Calculated properties

[DFT (LDA)] HgF (space group I4/mmm, No. 139): volume = 17 Å³/atom [experiment: volume = 18.25 Å³/atom (diffraction)]
[DFT-HSE06] β-ThSi2: volume = 20 Å³/atom [experiment: volume = 20.38 Å³/atom (diffraction)]